Simulation summary

monoclinic ordered CoGe0.25Si0.75 (P21), +3.6% uniaxial strain along [010] / GFN1-xTB (tight binding) / energy relative to the unstrained cell 5.061 meV/atom / uniaxial stress, positive in tension 3.877 GPa
pyrophanite (TiMnO3) / GGA-PBE / density 4.568 g/cm³ / mean distance to the nearest neighbour 1.934 Å / lattice constant a 5.161 Å / lattice constant c 14.26 Å / mean distance from the Ti site to its 6 nearest neighbours 2.005 Å; vs observed: density = 4.604 g/cm³ (X-ray density), a = 5.155, c = 14.18 Å (pyrophanite, ilmenite type, 298 K, X-ray diffraction)
cubic perovskite CuCsCl3 / SCAN / volume 23.8 Å³ per atom; vs observed: CuCsCl3 (P6122): volume = 26.94 Å³/atom (diffraction)
trigonal Ga3InSe2S2 (P3m1), +2.4% biaxial strain in the (0001) plane / PBE+D3(BJ) / strain normal to the (0001) plane -1.435 %
rhombohedral MoWS2Se2 (R3m) / PBE+D3(BJ) / volume 18.5 Å³ per atom
monoclinic Be5HgTe6 (Cm) / PET-MAD-S 1.6 (machine-learned potential) / lowest optical phonon at the zone centre (negative if imaginary) 45.72 cm⁻¹
trigonal ordered In0.25Ga0.75Se (P3m1) / PBE+D3(BJ) / volume 25.5 Å³ per atom
tetragonal Cu2YLaSb4 (P4mm) / DFT-LDA (remark: without LO-TO splitting) / highest zone-center phonon 186 cm⁻¹
monoclinic Zn5MgO6 (Cm), -1.5% biaxial strain in the (001) plane / GGA-PBE / hole mass (harmonic mean over directions) 0.597 m_e / energy relative to the unstrained cell 3.079 meV/atom / mean in-plane stress, positive in tension -2.563 GPa
L12 Au3Ni (Pm-3m) / GGA-PBEsol / mean Fermi velocity 4.967 10⁵ m/s / shear modulus (Hill average) 29.49 GPa / Young's modulus (Hill average) 83.98 GPa / elastic constant C11 206.0 GPa / elastic constant C12 172.3 GPa / elastic constant C44 42.87 GPa
Ni4CuAl5 (P4/m) / DFT-LDA / volume 11.6 Å³ per atom
Ga3AlN3P (Cm), -1% uniaxial strain along [001] / GGA-PBEsol / volume 13.1 Å³ per atom
monoclinic ordered Sc0.5Ga0.5N (C2/m), on the lattice of ScInN2 / GGA-PBEsol / mean distance to the nearest neighbour 2.123 Å / mean distance from the Ga site to its 6 nearest neighbours 2.278 Å
zincblende AlAs, -1% biaxial strain in the (001) plane / LAK / volume 23.3 Å³ per atom; vs observed: unstrained AlAs (F-43m): volume = 22.67 Å³/atom (diffraction)
L10 PdPt, -1% biaxial strain in the (001) plane / rVV10 / volume 15.9 Å³ per atom
tetragonal NbSiAs (P4/nmm) / GGA-PBEsol / bulk modulus 167 GPa
AlTaO4 (C2/m), +4.5% uniaxial strain along [010], other dimensions held / PET-MAD-S 1.6 (machine-learned potential) / energy relative to the unstrained cell 24.37 meV/atom / uniaxial stress, positive in tension 14.09 GPa
cubic BiTe (Fm-3m) / PET-MAD-S 1.6 (machine-learned potential) (remark: doubtful: it includes the strain energy of another functional's geometry) / energy relative to the P-3m1 structure 153.8 meV/atom
trigonal ordered Mg0.5Zn0.5Te (P3m1) / TPSS / calculated smallest direct gap 1.439 eV
orthorhombic AuIrGe2 (Pmn21) / GGA-PBEsol / density of states within about 0.2 eV of the Fermi level 0.325 states/eV per atom
Sc4InN5 (Immm) / DFT-LDA / electron effective mass 0.28 electron masses
Hf2N2ClBr, two-dimensional crystal / GGA-PBE / mean in-plane Young's modulus of the sheet 127.2 N/m
ZrTiGe2Si2 (P2), +1% biaxial strain in the (001) plane / GGA-PBE / density of states within about 0.4 eV of the Fermi level 0.383 states/eV per atom / energy relative to the unstrained cell 2.377 meV/atom / mean in-plane stress, positive in tension 2.393 GPa
trigonal AlGa2NP2 (P3m1) / MACE-MPA-0 (machine-learned potential) (remark: without LO-TO splitting) / highest zone-center phonon 519 cm⁻¹